Measurements on LaZn2 (Imma) at ambient pressure find a volume of 23.00 Å³/atom (diffraction). When LaZn2 (space group P6/mmm) (at 1 GPa) is calculated with DFT (PBEsol), the volume per atom is 21.1 Å³/atom. When BaSrZr2O6 (space group Fm-3m) is calculated with DFT (PBEsol), the volume per atom is 14.3 Å³/atom. We ran DFT (PBEsol) on Ni4Si3Ge (space group No. 6) (+3% strain applied along the [100] axis) and found that its volume per atom is 12.2 Å³/atom. We ran DFT (PBE) on GaAl2BP4 (space group No. 6) (-1% (001) biaxial strain) and found that its volume per atom is 18.2 Å³/atom. We ran DFT (PBEsol) on Cu2PdSn (space group F-43m) and found that its volume per atom is 14.6 Å³/atom. When SnSi4C5 (space group No. 119) (+1.5% (100) biaxial strain) is calculated with PET-OMAD-S (machine-learned potential), the volume per atom is 11.6 Å³/atom. When lead tin titanium oxide (Pb2SnTiO6) (space group No. 123) is calculated with BLYP, the volume per atom is 14.0 Å³/atom. We ran MACE-MPA-0 (machine-learned potential) on magnesium copper oxide (MgCuO2) (space group No. 187) and found that its volume per atom is 11.2 Å³/atom. When K2ClBr (space group R-3m) (-1.6% biaxial strain in the (0001) plane) is calculated with MACE-MPA-0 (machine-learned potential), the volume per atom is 34.5 Å³/atom. We ran DFT (PBEsol) on In3Al2P3As2 (space group No. 8) and found that its volume per atom is 24.2 Å³/atom. When chromium cadmium germanide (Cr6CdGe) (space group No. 200) (-1.6% (001) biaxial strain) is calculated with MACE-MPA-0 (machine-learned potential), the volume per atom is 12.7 Å³/atom. When Ba8As4OH2 (space group I4/mmm) is calculated with SevenNet-0 (machine-learned potential), the volume per atom is 32.0 Å³/atom. Experimentally, ScF3 (Pm-3m) at ambient pressure has a volume of 16.15 Å³/atom (300 K, diffraction). We ran AM05 on ScF3 (space group P-3m1) (at 12 GPa) and found that its volume per atom is 10.9 Å³/atom. We ran DFT (PBE) on WTiV2O8 (space group P2/m) and found that its volume per atom is 10.7 Å³/atom. When niobium tungsten silicide (NbWSi4) (space group No. 12) (-0.75% strain applied along the [010] axis) is calculated with DFT (PBE), the volume per atom is 14.2 Å³/atom. As measured, Ag2ZnSiO4 (Pc) has a volume of 12.98 Å³/atom (diffraction). When Ag2ZnSiO4 (space group P-3m1) is calculated with PBE+D3(BJ), the volume per atom is 12.5 Å³/atom. When indium gallium nitride (InGaN2) (space group No. 8) (-1.5% (010) biaxial strain) is calculated with MACE-MPA-0 (machine-learned potential), the volume per atom is 13.5 Å³/atom. When titanium bismuth sulfide (TiBi2S6) (space group No. 43) is calculated with DFT (PBE), the volume per atom is 35.8 Å³/atom. In the lab, unstrained LaScO3 (Pnma) shows a volume of 13.31 Å³/atom (diffraction). We ran DFT (PBE) on orthorhombic perovskite lanthanum scandate (-1.2% (001) biaxial strain) and found that its volume per atom is 13.4 Å³/atom. When In2GeSiO7 (space group No. 8) (+2.4% (001) biaxial strain) is calculated with SevenNet-l3i5 (machine-learned potential), the volume per atom is 13.2 Å³/atom. When thorium vanadium boride (ThVB4) (space group No. 65) is calculated with DFT (PBEsol), the volume per atom is 10.7 Å³/atom. We ran DFT-LDA on GeGa4Te7 (space group No. 164) and found that its volume per atom is 25.7 Å³/atom. When the Ag-Cu-Ni-Sn compound Ag4CuNiSn2 (space group No. 6) (-2.4% (001) biaxial strain) is calculated with DFT (PBE), the volume per atom is 17.4 Å³/atom. When Li3ZnSn (space group R3m) is calculated with DFT (PBE), the volume per atom is 17.0 Å³/atom. When TaSi3C4 (space group No. 6) (under 3 GPa) is calculated with PET-MAD-S 1.6 (machine-learned potential), the volume per atom is 11.9 Å³/atom. When Li2O (Fm-3m) is measured, the volume is 8.23 Å³/atom (diffraction). When antifluorite lithium oxide is calculated with r2SCAN meta-GGA, the volume per atom is 7.9 Å³/atom. When 3C-germanium carbide (+2.4% strain applied along the [111] axis) is calculated with DFT (PBE), the volume per atom is 12.5 Å³/atom. When the Sm-Mn-Co compound SmMn4Co8 (space group No. 139) is calculated with DFT (PBE), the volume per atom is 12.3 Å³/atom. Experimentally, CdS (F-43m) has a volume of 24.81 Å³/atom (diffraction). When cadmium sulphide (space group No. 63) is calculated with rev-vdW-DF2, the volume per atom is 21.9 Å³/atom. When the Ti-W-Al compound Ti3W9Al4 (space group No. 5) is calculated with DFT (PBE), the volume per atom is 15.7 Å³/atom. When scandium zinc silicide (ScZnSi) (space group No. 187) is calculated with r2SCAN meta-GGA, the volume per atom is 16.4 Å³/atom. We ran SevenNet-l3i5 (machine-learned potential) on barium bismuth niobium oxide (Ba2BiNbO6) (space group No. 87) and found that its volume per atom is 16.3 Å³/atom.